- Si7Ge2Sn5 (No. 160), under an applied pressure of 4 GPa: SOGGA11 volume 24.0 Å³ per atom
- In2BPAs2 (Pm): DFT (LDA) (remark: doubtful: it includes the strain energy of another functional's geometry) formation energy 0.08 eV per atom
- L10 VRh, +2% strain along [100], no Poisson relaxation: DFT-HSE06 density of states within about 0.2 eV of the Fermi level 0.804 states/eV per atom, mean Fermi velocity 5.762 10⁵ m/s, energy relative to the unstrained cell 7.370 meV/atom, uniaxial stress, positive in tension 8.280 GPa
- MnFe2Ni (No. 123): AM05 (remark: doubtful) density of states within about 0.2 eV of the Fermi level 1.093 states/eV per atom, mean Fermi velocity 3.049 10⁵ m/s, spin polarisation near the Fermi level 7.27 %, largest spin moment on one atom 1.778 μB
- In4BiSe3 (No. 139), in the In4BiTe3 lattice: DFT-PBEsol density of states within about 0.2 eV of the Fermi level 0.436 states/eV per atom
- CaMgTi2O6 (No. 31): rigid-ion Morse (force field) volume 10.7 Å³ per atom
- NbSn2PtTe7Se (No. 6), -2.25% uniaxial strain parallel to [001]: DFT-HSE06 density of states within about 0.4 eV of the Fermi level 0.333 states/eV per atom
- KInP2S7 (No. 5), under an applied pressure of 2 GPa: DFT-PBEsol volume 22.7 Å³ per atom; vs experiment: KInP2S7 (C2) at ambient pressure: volume = 24.74 Å³/atom (diffraction)
- Hg3ZnS2Se2 (No. 35): B1WC onset of strong absorption (10 per μm) 2.196 eV, reflectance at 589 nm 25.51 %, refractive index at 589 nm 2.976, extinction coefficient at 589 nm 0.416, refractive index at 193 nm 2.130, extinction coefficient at 193 nm 1.582
- Ti2TaAlIr4Pt8 (Fmm2): DFT-r2SCAN density 18.38 g/cm³, mean distance to the nearest neighbour 2.709 Å, lattice constant a 7.737 Å, lattice constant b 7.842 Å, lattice constant c 15.69 Å, mean distance from the Pt site to its 12 nearest neighbours 2.767 Å
- Cr8Os (No. 139): GAM density of states within about 0.2 eV of the Fermi level 0.983 states/eV per atom
- chrysene (C18H12), under an applied pressure of 0.5 GPa: HSE06+D3 computed smallest direct gap 3.233 eV, hole mass (harmonic mean over directions) 1.782 m_e; vs experiment: C18H12 (C2/c) at ambient pressure: optical gap = 3.3 eV (20 K, transmission EELS)
- In2AlBSb4 (No. 38): PET-MAD-S 1.6 (machine-learned potential) volume 28.8 Å³ per atom
- ordered Hf1.5Zr2.5Zn (No. 38), in the Hf3Ti5Zn2 lattice: DFT-PBEsol density of states within about 0.2 eV of the Fermi level 0.829 states/eV per atom
- In2Ga2N2AsSb (No. 5): r2SCAN+rVV10 density of states within about 0.2 eV of the Fermi level 0.058 states/eV per atom
- Mg2ZrPbO6 (No. 146): DFT-HSE06 volume 11.7 Å³ per atom
- Al2In2NPAs2 (No. 39): DFT-PBEsol formation energy -0.29 eV per atom
- FePt2Pd (No. 47): DFT-PBEsol (remark: doubtful) magnetocrystalline anisotropy (positive for an easy axis) -0.352 meV/atom, magnetocrystalline anisotropy per volume (positive for an easy axis) -3.994 MJ/m³
- YSc2Sb3 (No. 139): DFT-r2SCAN elastic constant C33 156.5 GPa, elastic constant C44 28.34 GPa, Poisson's ratio (Hill average) 0.251, longitudinal speed of sound in a polycrystal 4.648 km/s, transverse speed of sound in a polycrystal 2.681 km/s, elastic Debye temperature 295.1 K
- Co2Zn2SnSi (No. 38): DFT-r2SCAN volume 15.1 Å³ per atom
- MgHg2Zn3Te6 (Cm): DFT (LDA) electron effective mass 0.04 electron masses
- Ru2Ge (No. 189): DFT-HSE06 bulk modulus 259 GPa
- CuCN2 (No. 194): DFT-PBEsol density of states within about 0.2 eV of the Fermi level 0.710 states/eV per atom
- Zr3CuN (Cmcm): DFT (LDA) (remark: doubtful: it includes the strain energy of another functional's geometry) formation energy -1.04 eV per atom